DFT results

crystal  symmetry  system  theory  remark  result  experiment
monoclinic Ta4Ru2N3 (tantalum ruthenium nitride)  C2/m, no. 12  -0.75% (001) biaxial strain  r²SCAN  -  d_max from Ru to its first coordination shell 2.207 Å; lattice strain perpendicular to the (001) planes 0.805 %  -
anti-Ruddlesden-Popper Ba4Sb2O  I4/mmm  +3% uniaxial strain along [110]  PBE+D3(BJ)  -  mean atomic volume 36.0 Å3/atom  unstrained Ba4Sb2O (I4/mmm): volume 33.55 Å³/atom (diffraction)
Cu3Sn  P63/mmc  -3% biaxial strain in the (0001) plane  PET-OMat-S (machine-learned potential)  -  strain energy 12.13 meV per atom; average in-plane normal stress (+ tensile, − compressive) -4.292 GPa  -
orthorhombic Ag5In3Sb4 (silver indium antimonide)  Pmm2, no. 25  +1.6% (001) biaxial strain  PBEsol  -  a-axis lattice constant 4.182 Å; unit-cell parameter b 4.208 Å; unit-cell parameter c 15.61 Å; ρ 8.285 g/cm^3; mean nearest-neighbour distance 2.954 Å; minimum first-shell distance around Ag 2.868 Å  -
tetragonal La2ScAlO6 (lanthanum scandium aluminum oxide)  I4/m, no. 87  lattice parameters set to Lu2ScAlO6 values  PBE  -  hole effective mass mh* harmonically averaged over directions 0.969 m_0  -
monoclinic Al2As2GaP  Cm, no. 8  -0.75% (001) biaxial strain  PBEsol  -  a-axis lattice constant 13.04 Å; unit-cell parameter b 3.933 Å; unit-cell parameter c 5.627 Å; ρ 3.871 g/cm^3; mean nearest-neighbour distance 2.389 Å; minimum first-shell distance around P 2.360 Å  -
wurtzite BeSe  P63mc  -  HSE06@PBE  -  computed direct band gap 5.032 eV  BeSe (zincblende, F-43m): smallest direct gap 5.5 eV (direct gap at zone centre)
triclinic Na4CuPdF8 (sodium copper palladium fluoride)  P-1, no. 2  +1.2% (001) biaxial strain  HSE06  -  magnetic moment 0.07 μ_B/atom  -
rhombohedral ordered Hf0.4Zr0.2Ti0.4O2  R3m, no. 160  -  PBEsol  -  hole effective mass mh* harmonically averaged over directions 0.768 m_0  -
tetragonal ordered Ba0.5Sr0.5ZrO3  P4/mmm, no. 123  +0.75% (001) biaxial strain  PBEsol  -  a-axis lattice constant 4.189 Å; unit-cell parameter c 8.284 Å; ρ 5.751 g/cm^3; mean nearest-neighbour distance 2.248 Å; minimum first-shell distance around Sr 2.908 Å; d_max from Sr to its first coordination shell 2.962 Å  -
orthorhombic CHfN2Ti2  Imm2, no. 44  under uniaxial strain of -0.5% in the [100] direction  PBEsol  -  mean atomic volume 10.3 Å3/atom  -
orthorhombic ordered Sn0.2Si0.3Ge0.5  Imm2, no. 44  -  r²SCAN  -  a-axis lattice constant 4.070 Å; unit-cell parameter b 20.35 Å; unit-cell parameter c 5.784 Å; ρ 4.748 g/cm^3; mean nearest-neighbour distance 2.448 Å; minimum first-shell distance around Si 2.406 Å  -
hexagonal SnBi5 intermetallic  P-62m, no. 189  -  PBEsol  doubtful  near-Fermi-level density of states (DOS, window half-width ≈ 0.2 eV) 0.571 states/eV per atom  -
PI3  R-3  at 4 GPa  LDA  -  electron effective mass 0.34 m_0  -
cubic RhO2 (rhodium oxide)  Fm-3m, no. 225  -  PBE  -  near-Fermi-level density of states (DOS, window half-width ≈ 0.2 eV) 0.460 states/eV per atom; Fermi velocity averaged over the Fermi surface 4.585 10⁵ m/s  -
orthorhombic YSc2InN4 (yttrium scandium indium nitride)  Cccm, no. 66  -  revPBE  doubtful: it includes the strain energy of another functional's geometry  total energy with respect to the I-4m2-ordered phase -7.452 meV per atom  -
monoclinic AsGa2In2N3  Cm, no. 8  -  LDA  -  E_form -0.20 eV atom⁻¹  -
SnSi3O8  C2  -  PBE  doubtful  hole effective mass mh* harmonically averaged over directions 4.828 m_0  -
rock-salt HfN  -  -  MACE-MPA-0 (machine-learned potential)  -  mean atomic volume 11.6 Å3/atom  volume 11.53 Å³/atom (diffraction)
monoclinic AlAsGa5Sb5  Cm, no. 8  -  SevenNet-0 (machine-learned potential)  -  mean atomic volume 29.0 Å3/atom  -
zircon-type O4PSc  -  +1% (001) biaxial strain  PBEsol  -  mean atomic volume 10.6 Å3/atom  unstrained O4PSc (I41/amd): volume 10.50 Å³/atom (diffraction)
rhombohedral TaZrSi2 (tantalum zirconium silicide)  R-3m, no. 166  lattice parameters set to TaNbSi2 values  PBEsol  -  total DOS at the Fermi energy 0.601 states/eV per atom; Fermi velocity averaged over the Fermi surface 5.133 10⁵ m/s  -
tetragonal LaNdCrO4 (lanthanum neodymium chromium oxide)  I4mm, no. 107  -  SevenNet-0 (machine-learned potential)  -  lowest zone-center optical phonon frequency (negative if imaginary) 109.5 cm^-1  -
orthorhombic GeO6Si2  C222, no. 21  +1.6% axial strain along [001] at fixed cross-section  PBE  doubtful: the differences between the cells may be largely numerical noise or rounding  electron effective mass 0.54 m_0  -
trigonal ordered GaAs0.5Sb0.5  P3m1, no. 156  -  SCAN  doubtful: it includes the strain energy of another functional's geometry  E_form -0.21 eV atom⁻¹  -
beta-quartz O2Si  -  under uniaxial strain of -2.25% in the [0001] direction  LDA  -  strain energy 1.792 meV per atom; uniaxial stress σ (positive in tension) -1.807 GPa  -
tetragonal Sr2TiSnO6 (strontium titanium tin oxide)  I4/m, no. 87  at 6 GPa  rigid-ion Morse (force field)  -  mean atomic volume 12.3 Å3/atom  -
orthorhombic GeIn2S2Te2  Imm2, no. 44  -  HSE06  -  computed band gap 0.00 eV  -
nordenskiöldine (B2CaO6Sn)  -  at 12 GPa  PBEsol  -  a-axis lattice constant 4.809 Å; unit-cell parameter c 15.19 Å; ρ 4.527 g/cm^3; mean nearest-neighbour distance 1.525 Å; minimum first-shell distance around O 1.370 Å; d_max from O to its first coordination shell 1.370 Å  B2CaO6Sn (nordenskioldine, R-3) at ambient pressure: a = 4.85 Å; B2CaO6Sn (nordenskiöldine, dolomite type, R-3) at ambient pressure: density 4.22 g/cm³ (calculated from X-ray cell)
orthorhombic SrPbO2 (strontium lead oxide)  Pma2, no. 28  -  PW91  -  electron effective mass 0.25 m_0  -
tetragonal TaWC2 (tantalum tungsten carbide)  P4/mmm, no. 123  -  PBE  -  E_form -0.20 eV atom⁻¹  -
trigonal ordered W0.5Mo0.5SeTe  P3m1, no. 156  at 3 GPa  optB88-vdW  -  computed band gap 0.60 eV  -